Simulation summary

compound; symmetry; case; functional; result; lab value
Li-Pd-Zn-Ga compound Li5Pd4Zn2Ga7; P-3m1, No. 164; -; a learned potential, Reuss's bound at 300 K, on a structure that the potential relaxed and DFT didn't; Reuss bulk modulus at 300 K from a machine-learning interatomic potential 75.9 GPa; -
yttrium rhodium germanide (YRh2Ge2); I4/mmm, No. 139; -; r2SCAN meta-GGA; mean atomic volume 17.4 Å³/atom; volume 17.18 Å³/atom (diffraction)
CsPdBr3; Immm; -; HSE06 hybrid DFT; calculated bandgap energy 2.37 eV; -
lithium barium antimonide (Li4BaSb2); P6_3/mmc, No. 194; -; r2SCAN meta-GGA; formation energy from the elements -0.92 eV atom⁻¹; -
Mg-Cu-Al-Sn compound MgCu3Al4Sn; I-4m2, No. 119; -; r2SCAN meta-GGA; "flat-surface solar absorptance 32 %; plasmonic figure of merit −ε′/ε″ at 800 nm 1.03; 800 nm reflectivity 69 %; visible light transmittance of a film 10 nm thick 24 %; ΔR between polarizations at 800 nm 5 points; median-to-maximum ratio of the plasma frequencies along the three principal axes 1"; -
KH2BrCl2; Imm2, No. 44; -; r2SCAN+rVV10; magnetic moment 0.00 μB/atom; -
beryllium indium gallium fluoride (BeInGaF4); Pnma, No. 62; -; r2SCAN with independent particles and HSE06's gap; "ion-clamped dielectric constant within the independent-particle approximation (IPA) 3.69; Vd 9.5; polarization anisotropy of the absorption onset 0.12 eV; theoretical maximum solar cell efficiency for a film 500 nm thick 3.4 %; absorption coefficient at 589 nm 0.00 per μm"; -
NiHf2S4; Cm; temperature: 600, doping: 21; a constant relaxation time in r2SCAN with spin-orbit coupling; "thermopower at 600 K for electron doping of 10²¹ cm⁻³ within the constant scattering time approximation -109 uV/K; thermoelectric power for 10²¹ holes/cm³ at 600 K assuming a constant relaxation time 90 uV/K"; -
Ba2Mg3SiAs2; P6_3/mmc, No. 194; -; r2SCAN+rVV10; mean atomic volume 28.1 Å³/atom; -
Li-Cu-Al compound LiCuAl; P-62m, No. 189; -; DFT (PBEsol); PBEsol temperature derivative of pressure at constant volume and 300 K 4.01 MPa/K; -
NaBi2InO6; R3; -; r2SCAN meta-GGA; magnetic moment 0.00 μB/atom; -
caesium hexafluoroantimonate (CsSbF6); R-3m, No. 166; -; r2SCAN meta-GGA; mean atomic volume 19.0 Å³/atom; CsSbF6 (R-3): volume 18.62 Å³/atom (diffraction)
D023 hafnium trialuminide; -; -; r2SCAN+rVV10; formation energy from the elements -0.44 eV atom⁻¹; formation enthalpy -148 kJ/mol (give or take 0.021, at 300 K, by direct drop calorimetry)
LiLuMgN2; P2/m; -; r2SCAN meta-GGA; magnetic moment 0.00 μB/atom; -
dilithium tetrafluoroberyllate (Li2BeF4); I4/m, No. 87; -; r2SCAN+rVV10; formation energy from the elements -3.29 eV atom⁻¹; Li2BeF4 (R-3): formation enthalpy -543.4 kcal/mol, or -3.366 eV/atom (298 K)
PtCd3; I4/mmm; -; DFT (PBEsol); "λep⟨(ħω)²⟩ 35 meV²; ω_log 8.7 meV"; -